| formula | symmetry | expt. | method | remark | result |
|---|---|---|---|---|---|
| SrCu2GeP | I4mm | - | r²SCAN | - | interband ε2 (0.5 eV) 9.1; interband ε2 (0.75 eV) 6.6; interband ε2 (1 eV) 6.3; interband ε2 (1.25 eV) 6.6; interband ε2 (1.5 eV) 17; interband ε2 (2 eV) 14 |
| MnPd6Sn | P4/mmm | - | r²SCAN | - | field gradient Vzz (Mn) 0.19 ×10²¹ V/m²; field gradient's asymmetry (Mn) 0.00; quadrupole coupling size (Mn) 1.52 MHz; highest NQR line (Mn) 0.455 MHz; field gradient Vzz (Sn) -0.95 ×10²¹ V/m²; field gradient's asymmetry (Sn) 0.00 |
| Mn2ScTaO6 | P21/c | - | r2SCAN+U | - | computed least direct gap 3.38 eV; computed band gap with spin-orbit coupling 3.18 eV |
| CaScIn2 | P4/mmm | - | r²SCAN | - | nearest neighbours (Ca–In) 3.24 Å; nearest neighbours (Sc–In) 3.24 Å |
| Cr2Pd9Sb | P4/mmm | - | r²SCAN | - | mean Bader charge (Cr) 1.01 e; mean Bader charge (Pd) -0.30 e; mean Bader charge (Sb) 0.68 e |
| CaNiVO(PO4)2 | Pnma | - | r2SCAN+U | - | distance to the next valence band of its spin 0.00 eV |
| Fr2BiInI6 | Fm-3m | - | HSE | - | computed least direct gap 0.44 eV; computed band gap with spin-orbit coupling 0.32 eV; computed least direct gap with spin-orbit coupling 0.32 eV |
| TlScGeCl6 | P312 | - | r2SCAN+rVV10 | - | mean electron effective mass 9.40 m_e |
| CuRh(SO4)2 | C2/m | - | r²SCAN | - | bulk over shear modulus 2.46; longitudinal sound speed 4.80 km/s; transverse sound speed 2.47 km/s; mean sound speed 2.76 km/s; Debye temperature 364 K; minimum lattice thermal conductivity 1.1 W/(m K) |
| Tl2Ag2NpSe4 | C2/m | - | r2SCAN+rVV10 | - | mean Bader charge (Tl) 0.57 e; mean Bader charge (Ag) 0.22 e; mean Bader charge (Np) 1.86 e; mean Bader charge (Se) -0.87 e |
| GaSn5 | Cmmm | - | r²SCAN | - | electrons per atom (filled shells, Sn 5p) 2.3; band centre from the Fermi level (filled shells, Sn 5p) -3.38 eV |
| LaYGa2O6 | Pmc21 | - | r²SCAN | - | computed band gap 4.42 eV |
| CoPd6Zn5 | Immm | - | r²SCAN | - | nearest neighbours (Pd–Zn) 2.60 Å; nearest neighbours (Co–Pd) 2.65 Å |
| CsLiMoBr6 | C2 | - | r2SCAN+U+rVV10 | - | nearest neighbours (Mo–Br) 2.52 Å; nearest neighbours (Li–Br) 2.65 Å; nearest neighbours (Cs–Br) 3.54 Å |
| chromium nitride | Pmmn | CrN (Pnma): bulk modulus = 262 GPa (powder, 295 K, synchrotron XRD in a diamond-anvil cell) | r²SCAN | - | log moment slope with log volume 1.41; hydrostatic bulk modulus 139 GPa |
| TaHPo2 | R3m | - | r2SCAN+rVV10 | - | electron density of states mass 1.6 m_e; effective density of conduction states at 300 K 4.9e+19 per cm³; distance to the next conduction band 0.99 eV; hole mass 0.70 m_e; hole density of states mass 3.3 m_e; effective density of valence states at 300 K 1.5e+20 per cm³ |
| TaW3 | Cmcm | - | r²SCAN | - | reflectance (450 nm) 52 %; reflectance (550 nm) 52 %; reflectance (633 nm) 59 %; reflectance (650 nm) 61 % |
| BaCu3 | R-3m | - | r²SCAN | - | field gradient Vzz (Ba) -14.9 ×10²¹ V/m²; field gradient's asymmetry (Ba) 0.00; quadrupole coupling size (Ba) 85.0 MHz; highest NQR line (Ba) 42.5 MHz |
| Sr3YFe2O9 | P-3m1 | - | r2SCAN+U | - | permittivity at 633 nm (ε1) 2.8; permittivity at 633 nm (ε2) 3.0 |
| BaAmVO4 | I4mm | - | r2SCAN+U | - | computed band gap with spin-orbit coupling 0.00 eV |
| SnO(SeO3) | Ima2 | - | r²SCAN | - | electron mass (along a) 0.45 m_e; electron mass (along c) 0.81 m_e; electron mass (along b) 1.2 m_e |
| HfRhPdGa | I-4m2 | - | r²SCAN | - | unscreened plasma energy of free electrons 1.81 eV; least unscreened plasma energy over polarisations 1.59 eV; lowest plasmon 14.24 eV; sunlight absorbed by an opaque piece 47 %; daylight through a 10 nm film 18 %; width of hyperbolic range 0.00 eV |
| MnIrZn2 | Fm-3m | - | r²SCAN | - | interband ε2 (0.5 eV) 36; interband ε2 (0.75 eV) 25; interband ε2 (1 eV) 28; interband ε2 (1.25 eV) 31; interband ε2 (1.5 eV) 28; interband ε2 (2 eV) 21 |
| Sc3Ru3Ge2As | P-62m | - | r²SCAN | metallic, and in good metals electrons carry most of the heat | bulk over shear modulus 1.73; longitudinal sound speed 6.19 km/s; transverse sound speed 3.54 km/s; mean sound speed 3.93 km/s; Debye temperature 462 K; minimum lattice thermal conductivity 1.2 W/(m K) |